Computed values

| crystal | system | expt. | functional | cell volume per atom [Å³ per atom] |
|---|---|---|---|---|
| zinc blende ZnTe | at 4 GPa | ZnTe (F-43m) at ambient pressure: volume = 28.08 Å³/atom (diffraction) | PBEsol | 26.2 |
| fcc Li | +1.2% biaxial strain in the (110) plane | unstrained Li (Fm-3m): volume = 21.35 Å³/atom (diffraction) | PBEsol | 20.4 |